First-principles data

Calculations on triclinic Hf5Mg2O12 (space group P-1, No. 2) with DFT (PBE) yield a density ρ of 8.36 g/cc, a formation energy ΔEcp relative to the most competing phases of 31 meV atom⁻¹ and a cohesive energy (E_coh) of 7.08 eV/atom.
Calculations on orthorhombic ThZn2Se4 (space group Cccm, No. 66) with r2SCAN+rVV10 yield a V/N of 24 Å³ per atom.
With DFT (r2SCAN), we obtain for TlZr2C MAX phase a computed band-gap energy of 0.0 eV.
Calculations on triclinic NbLi2H7 (space group P1, No. 1) with DFT (r2SCAN) yield a net magnetic moment μ of 0.0 μ_B/atom.
Calculations on orthorhombic PbNaIF2 (space group Cmcm, No. 63) with HSE06+D3 yield a net magnetic moment μ of 0.0 μ_B/atom.
With DFT (r2SCAN), we obtain for cubic RhFeTi2 (space group Fm-3m, No. 225) a highest magnetic moment on any atom of 1.89 Bohr magnetons, a μ_0M_s of 0.17 T, a magnitude of the spin polarization at the Fermi level of 44 % and a lowest energy among non-FM spin configurations, referenced to FM of 33 meV per magnetic atom.
Calculations on orthorhombic TiCuBaS3 (space group Cmcm, No. 63) with DFT (r2SCAN) yield a V/N of 21 Å³ per atom.
With DFT (r2SCAN), we obtain for monoclinic Na3CrP2O8 (space group C2/m, No. 12) a computed smallest valence-to-conduction band separation at the same k-point of 3.13 eV.
With DFT (r2SCAN), we obtain for TbMoO4Cl (space group C2/m) an E_form of -2.8 eV/atom.
With r2SCAN+U, we obtain for orthorhombic CrAlHg2F5 (space group Cmmm, No. 65) a V/N of 18 Å³ per atom.
Measurements on BaHCl (P4/nmm) find a volume of 23.29 Å³/atom (diffraction). Calculations on BaHCl (space group P4/nmm) with hybrid DFT (HSE06) yield a V/N of 23 Å³ per atom.
With DFT (PBE), we obtain for orthorhombic CoVB3 (space group Cmcm, No. 63) a density ρ of 6.04 g/cc, a formation energy ΔEcp relative to the most competing phases of -16 meV atom⁻¹, a cohesive energy (E_coh) of 6.45 eV/atom and an electronic density of states at the Fermi level N(EF) of 0.36 per eV per atom.
With hybrid DFT (HSE06), we obtain for tetragonal SnMgTl2Te4 (space group I-42m, No. 121) a computed band-gap energy of 1.1 eV.
Calculations on monoclinic VAgF7 (space group P2_1/m, No. 11) with r2SCAN+U yield an E_form of -2.3 eV/atom.
With DFT (r2SCAN), we obtain for monoclinic K3NiO6 (space group C2/c, No. 15) a density ρ of 2.41 g/cc, a formation energy ΔEcp relative to the most competing phases of 87 meV atom⁻¹ and a cohesive energy (E_coh) of 3.44 eV/atom.
Measurements on TiC (B1, Fm-3m) find a formation enthalpy of -179.6 kJ/mol, or -0.9307 eV/atom (298 K). With DFT (r2SCAN), we obtain for TiC (space group P63/mmc) (no spin) an E_form of -0.8 eV/atom.
In experiments on Fe4YGe2 (Pnnm), the ordered moment is 0.63 μB (polycrystal, for Fe, 1.5 K, neutron powder diffraction). With DFT (r2SCAN), we obtain for tetragonal Fe4YGe2 (space group P4_2/mnm, No. 136) a highest magnetic moment on any atom of 2.70 Bohr magnetons, a μ_0M_s of 1.09 T, a magnitude of the spin polarization at the Fermi level of 31 % and a lowest energy among non-FM spin configurations, referenced to FM of 31 meV per magnetic atom.
Calculations on tetragonal Eu2CsBr4Cl (space group I4/mcm, No. 140) with r2SCAN+rVV10 yield a density ρ of 5.14 g/cc, a formation energy ΔEcp relative to the most competing phases of 18 meV atom⁻¹ and a cohesive energy (E_coh) of 3.97 eV/atom.
With DFT (r2SCAN), we obtain for TlWF7 (space group P3) a V/N of 18 Å³ per atom.
Calculations on Cs2KZn3As3 (space group P63/mmc) with r2SCAN+rVV10 yield a V/N of 29 Å³ per atom.
Calculations on KSbAsCl7 (space group Ima2) with r2SCAN+rVV10 yield a net magnetic moment μ of 0.0 μ_B/atom.
With DFT (r2SCAN), we obtain for RbPbVO4 (space group P63) a modulus of elasticity in shear of 6.5 GPa and a modulus of elasticity of 18 GPa.
With DFT (r2SCAN), we obtain for triclinic NbNa7SiSe8 (space group P1, No. 1) a net magnetic moment μ of 0.0 μ_B/atom.
With DFT (r2SCAN), we obtain for hexagonal Bi3Au2Pd (space group P6_3/mcm, No. 193) a net magnetic moment μ of 0.0 μ_B/atom.